DFT results

compound	space group	case	method	remark	result	observed
tetragonal CdPb4S3Se2	I4/mmm, #139	-	PET-OMAD-S (machine-learned potential)	without LO-TO splitting	top zone-centre optical mode 273 cm-1	-
tetragonal YHfCoGe2 (yttrium hafnium cobalt germanide)	I-4m2, #119	-	MGGAC	-	total magnetic moment per atom 0.29 μB per atom	-
Mn2FePtNi2	P4mm	-	optB88-vdW	-	density of states within about 0.2 eV of the Fermi energy 0.737 states/eV per atom; spin polarization P close to the Fermi level -45.46 %; maximum local spin moment 3.466 μ_B	-
orthorhombic Ba3Ge2Si2	Immm, #71	at 4.5 GPa	DFT-r2SCAN	-	lattice parameter a 4.051 angstrom; lattice constant b 4.947 angstrom; c lattice constant 18.74 angstrom; density 5.425 g/cm3; ⟨dNN⟩ 2.809 angstrom; d_min(Si–first shell) 2.363 angstrom	-
HfZrTiTe6	Cm	+2% uniaxial strain along [010]	r²SCAN+D3(BJ)	-	density of states within about 0.2 eV of the Fermi energy 0.280 states/eV per atom; strain-induced change in total energy 2.490 meV atom⁻¹; uniaxial stress (+ tensile, − compressive) 1.365 GPa	-
TiWNi2Al4	Pmm2	-	PET-OMat-S (machine-learned potential)	-	V/N 14.1 Å3/atom	-
AuAg4	Immm	-	optPBE-vdW	-	density of states within about 0.2 eV of the Fermi energy 0.264 states/eV per atom	-
cubic SmAuO3 (samarium gold oxide)	Pm-3m, #221	-	PET-OMat-S (machine-learned potential)	-	V/N 14.1 Å3/atom	-
cubic perovskite SrNbO3	Pm-3m, #221	ε_biax = +2% in the (001) plane, all other strains zero	DFT-r2SCAN	-	density of states within about 0.2 eV of the Fermi energy 0.259 states/eV per atom; strain-induced change in total energy 13.27 meV atom⁻¹; average of the two in-plane principal stresses (tension taken as positive) 8.085 GPa	-
rhombohedral Hf2MoS6 (hafnium molybdenum sulfide)	R-3, #148	at 2 GPa	rev-vdW-DF2	doubtful	extinction coefficient k at 589 nm 2.190	-
NiAuSn	I4/mmm	-	MACE-MPA-0 (machine-learned potential)	-	E_form -0.12 eV/atom	-
cubic MgSc2S4 (magnesium scandium sulfide)	Fd-3m, #227	uniaxial [001] strain of +3%, laterally clamped	GLLB-SC	-	calculated min. direct gap 3.373 eV	unstrained MgSc2S4 (Fd-3m): band gap = 3.0 eV (powder, 300 K, optical)